{"formula": "Na2MgIBr3", "sg": "Immm", "case": "at 1.5 GPa", "xc": "r2SCAN meta-GGA", "atomic volume [Å^3/atom]": 30.4}
{"formula": "FeMnB8", "sg": "No. 10", "xc": "PET-OMat-S (machine-learned potential)", "atomic volume [Å^3/atom]": 7.2}
{"formula": "Cu3CS4", "sg": "No. 121", "xc": "r2SCAN+D3(BJ)-ATM", "atomic volume [Å^3/atom]": 15.2}
{"formula": "InAu2Ti", "sg": "No. 123", "xc": "SevenNet-l3i5 (machine-learned potential)", "remark": "doubtful: it relaxed to a cell whose proportions differ from the given one's by over 8%", "atomic volume [Å^3/atom]": 18.8, "measured": "InAu2Ti (Fm-3m): volume 17.38 Å³/atom (diffraction)"}
{"formula": "Cu2Co3", "sg": "No. 166", "xc": "r2SCAN meta-GGA", "atomic volume [Å^3/atom]": 11.0}
{"formula": "C18H12F4", "sg": "No. 2", "case": "-1% uniaxial strain along [010]", "xc": "rVV10", "atomic volume [Å^3/atom]": 9.9, "measured": "unstrained C18H12F4 (P-1): volume 10.41 Å³/atom (183 K, diffraction)"}
{"formula": "Cu4As6N12O", "sg": "No. 217", "case": "at 6 GPa", "xc": "PET-OMat-S (machine-learned potential)", "atomic volume [Å^3/atom]": 12.6}
{"formula": "FePdP", "sg": "P4/nmm", "xc": "r2SCAN-L", "atomic volume [Å^3/atom]": 12.9}
{"formula": "beta-GaSe", "sg": "P63/mmc", "xc": "HSE06+D3", "atomic volume [Å^3/atom]": 25.0, "measured": "volume 24.24 Å³/atom (diffraction)"}
{"formula": "V2TaNbO8", "sg": "Cmm2", "case": "spins ferromagnetic", "xc": "r2SCAN meta-GGA", "atomic volume [Å^3/atom]": 11.0}
{"formula": "CrN (chromium mononitride)", "sg": "No. 139", "case": "-1% biaxial strain in the (110) plane", "xc": "PET-OMat-S (machine-learned potential)", "atomic volume [Å^3/atom]": 8.7, "measured": "unstrained CrN (Fm-3m): volume 8.92 Å³/atom (diffraction)"}
{"formula": "IrNb9", "sg": "No. 12", "xc": "r2SCAN meta-GGA", "atomic volume [Å^3/atom]": 17.4}
{"formula": "Al2Ga4As3Sb3", "sg": "No. 156", "xc": "r2SCAN+D3(BJ)", "atomic volume [Å^3/atom]": 25.5}
{"formula": "InBi (indium bismuthide)", "sg": "No. 129", "xc": "r2SCAN meta-GGA", "atomic volume [Å^3/atom]": 31.5, "measured": "volume 29.88 Å³/atom (diffraction)"}
{"formula": "Pt3RuTi2Si4", "sg": "No. 115", "case": "at 15 GPa", "xc": "PET-OMat-S (machine-learned potential)", "atomic volume [Å^3/atom]": 14.6}
{"formula": "Sn8Au2Pd3Cu", "sg": "No. 6", "xc": "DFT (PBEsol)", "atomic volume [Å^3/atom]": 21.4}